Formula	Space group	Functional	Result	expt.
Ag3K2RbSb2	R-3m	r2SCAN	density 4.772 g cm⁻³; mean nearest-neighbour distance 3.094 Å; unit-cell edge length a 6.201 Å; lattice constant c 22.91 Å; average nearest-neighbor distance around K (CN = 14) 3.750 Å; average nearest-neighbor distance around Rb (CN = 14) 4.037 Å	-
Mg2Sn4S5Se	Pmm2	HSE06	density 4.585 g cm⁻³; mean nearest-neighbour distance 2.715 Å; unit-cell edge length a 3.946 Å; unit cell dimension b 5.740 Å; lattice constant c 12.20 Å; ⟨d⟩ from the Sn site to its 6 NNs 2.912 Å	-
Cd2Hg2SeTe3	Fmm2	r2SCAN	density 6.681 g cm⁻³; mean nearest-neighbour distance 2.745 Å; unit-cell edge length a 9.149 Å; unit cell dimension b 9.164 Å; lattice constant c 12.90 Å; ⟨d⟩ from the Hg site to its 4 NNs 2.808 Å	-
TiNbRu3Ga	Amm2	r2SCAN	density 9.764 g cm⁻³; mean nearest-neighbour distance 2.636 Å; unit-cell edge length a 3.118 Å; unit cell dimension b 4.313 Å; lattice constant c 12.99 Å; ⟨d⟩ from the Ga site to its 14 NNs 2.834 Å	-
W2SnSe6	C2/m	rVV10	density 7.422 g cm⁻³; mean nearest-neighbour distance 2.638 Å; unit-cell edge length a 13.21 Å; unit cell dimension b 3.483 Å; lattice constant c 10.56 Å; cell angle beta (conventional cell) 117.8 degrees	-
Li2BiSbSe4	P2/m	r2SCAN	density 5.768 g cm⁻³; mean nearest-neighbour distance 2.844 Å; unit-cell edge length a 6.998 Å; unit cell dimension b 4.082 Å; lattice constant c 7.068 Å; cell angle beta (conventional cell) 109.6 degrees	-
Cu2MnGeSe3Te	Cm	r2SCAN	density 5.443 g cm⁻³; mean nearest-neighbour distance 2.445 Å; unit-cell edge length a 8.195 Å; unit cell dimension b 8.174 Å; lattice constant c 6.931 Å; cell angle beta (conventional cell) 125.5 degrees	-
Cd2SSe	P63mc	r2SCAN	density 5.149 g cm⁻³; mean nearest-neighbour distance 2.573 Å; unit-cell edge length a 4.245 Å; lattice constant c 13.88 Å; ⟨d⟩ from the Cd site to its 4 NNs 2.602 Å	-
In3Ga2AsBi4	R3m	r2SCAN	density 6.843 g cm⁻³; mean nearest-neighbour distance 2.735 Å; unit-cell edge length a 4.575 Å; lattice constant c 56.01 Å; ⟨d⟩ from the Bi site to its 4 NNs 2.836 Å	-
Sc2ZnSi2	P4/mbm	r2SCAN	density 4.088 g cm⁻³; mean nearest-neighbour distance 2.538 Å; unit-cell edge length a 6.525 Å; lattice constant c 4.034 Å; ⟨d⟩ from the Zn site to its 4 NNs 2.575 Å	-
Bi4P2Se3	P-3m1	HSE06+D3	density 7.792 g cm⁻³; mean nearest-neighbour distance 2.839 Å; unit-cell edge length a 4.096 Å; lattice constant c 16.64 Å; ⟨d⟩ from the P site to its 6 NNs 2.910 Å	-
PbZn3S2Te2	R3m	r2SCAN	density 5.587 g cm⁻³; mean nearest-neighbour distance 2.529 Å; unit-cell edge length a 4.047 Å; lattice constant c 45.42 Å; ⟨d⟩ from the Pb site to its 4 NNs 3.126 Å	-
Si3Sn	I4/mmm	r2SCAN	density 4.690 g cm⁻³; mean nearest-neighbour distance 2.862 Å; unit-cell edge length a 4.548 Å; lattice constant c 6.947 Å; ⟨d⟩ from the Si site to its 12 NNs 2.980 Å	-
chalcopyrite BeGeP2	-	r2SCAN	density 3.414 g cm⁻³; mean nearest-neighbour distance 2.212 Å; unit-cell edge length a 5.184 Å; lattice constant c 10.40 Å; average nearest-neighbor distance around Be (CN = 4) 2.174 Å	-
In7Pb2	P-31m	r2SCAN	density 8.168 g cm⁻³; mean nearest-neighbour distance 3.311 Å; unit-cell edge length a 5.943 Å; lattice constant c 8.097 Å; average nearest-neighbor distance around Pb (CN = 12) 3.407 Å	-
AuRaSF	P4/nmm	HSE06	density 8.863 g cm⁻³; mean nearest-neighbour distance 2.700 Å; unit-cell edge length a 4.348 Å; lattice constant c 9.394 Å; ⟨d⟩ from the Au site to its 4 NNs 2.686 Å	-
Ge3S2Te	P-3m1	r2SCAN	density 5.189 g cm⁻³; mean nearest-neighbour distance 2.766 Å; unit-cell edge length a 3.964 Å; lattice constant c 9.635 Å; ⟨d⟩ from the Ge site to its 6 NNs 2.798 Å	-
V4Cr2N3	C2	PBEsol	density 6.536 g cm⁻³; mean nearest-neighbour distance 1.934 Å; unit-cell edge length a 4.811 Å; unit cell dimension b 8.318 Å; lattice constant c 4.442 Å; cell angle beta (conventional cell) 90.39 degrees	-
CuRh2Hf	Fm-3m	r2SCAN	density 12.55 g cm⁻³; mean nearest-neighbour distance 2.680 Å; unit-cell edge length a 6.189 Å; ⟨d⟩ from the Hf site to its 8 NNs 2.680 Å	-
AlNaP2S6	C2	HSE06+D3	density 2.401 g cm⁻³; mean nearest-neighbour distance 2.146 Å; unit-cell edge length a 6.055 Å; unit cell dimension b 10.50 Å; lattice constant c 6.905 Å; cell angle beta (conventional cell) 106.5 degrees	-
CdMg5O6	P-6m2	HSE06	density 3.817 g cm⁻³; mean nearest-neighbour distance 2.059 Å; unit-cell edge length a 3.580 Å; lattice constant c 12.94 Å; ⟨d⟩ from the Cd site to its 5 NNs 2.186 Å	-
LiNa2S3	Cm	r2SCAN	density 1.870 g cm⁻³; mean nearest-neighbour distance 2.397 Å; unit-cell edge length a 7.712 Å; unit cell dimension b 14.50 Å; lattice constant c 5.371 Å; cell angle beta (conventional cell) 118.1 degrees	-
PtBaGe3	I4mm	r2SCAN	density 8.444 g cm⁻³; mean nearest-neighbour distance 2.714 Å; unit-cell edge length a 4.592 Å; lattice constant c 10.26 Å; avg. 1NN shell distance (Ge site) 2.664 Å	a = 4.564, c = 10.234 Å (293 K, Guinier powder XRD)
SrGe2Br5Cl	Cm	r2SCAN	density 3.732 g cm⁻³; mean nearest-neighbour distance 2.809 Å; unit-cell edge length a 17.49 Å; unit cell dimension b 4.183 Å; lattice constant c 8.255 Å; cell angle beta (conventional cell) 100.2 degrees	-
SnHf2S3Te3	P3m1	rVV10	density 6.445 g cm⁻³; mean nearest-neighbour distance 2.758 Å; unit-cell edge length a 3.844 Å; lattice constant c 19.23 Å; ⟨d⟩ from the Sn site to its 3 NNs 2.666 Å	-
cubic perovskite magnesium metastannate	-	HSE06	density 5.050 g cm⁻³; mean nearest-neighbour distance 2.152 Å; unit-cell edge length a 3.975 Å; ⟨d⟩ from the Mg site to its 12 NNs 2.811 Å	-
GaInBaTe4	P-42m	r2SCAN	density 5.290 g cm⁻³; mean nearest-neighbour distance 2.813 Å; unit-cell edge length a 8.641 Å; lattice constant c 6.998 Å; ⟨d⟩ from the In site to its 4 NNs 2.808 Å	-
Al2MgB6	R-3m	r2SCAN	density 3.052 g cm⁻³; mean nearest-neighbour distance 1.956 Å; unit-cell edge length a 5.231 Å; lattice constant c 9.859 Å; average nearest-neighbor distance around Al (CN = 12) 2.395 Å; average nearest-neighbor distance around Mg (CN = 12) 2.398 Å	-
Sn3CdRh2	Fmmm	r2SCAN	density 8.821 g cm⁻³; mean nearest-neighbour distance 2.732 Å; unit-cell edge length a 6.236 Å; unit cell dimension b 8.874 Å; lattice constant c 9.177 Å; ⟨d⟩ from the Sn site to its 10 NNs 2.993 Å	-
PdCoTi2La	I4mm	r2SCAN	density 6.939 g cm⁻³; mean nearest-neighbour distance 2.613 Å; unit-cell edge length a 4.279 Å; lattice constant c 10.46 Å; ⟨d⟩ from the Co site to its 5 NNs 2.446 Å	-
GaPbTlH6	P3m1	r2SCAN	density 6.404 g cm⁻³; mean nearest-neighbour distance 1.868 Å; unit-cell edge length a 5.560 Å; lattice constant c 4.720 Å	-
BeTe (beryllium telluride)	R-3m	r2SCAN+D3(BJ)	density 4.844 g cm⁻³; mean nearest-neighbour distance 2.450 Å; unit-cell edge length a 3.948 Å; ⟨d⟩ from the Be site to its 4 NNs 2.466 Å	BeTe (zincblende, F-43m): density 5.09 g/cm³ (calculated (X-ray) density)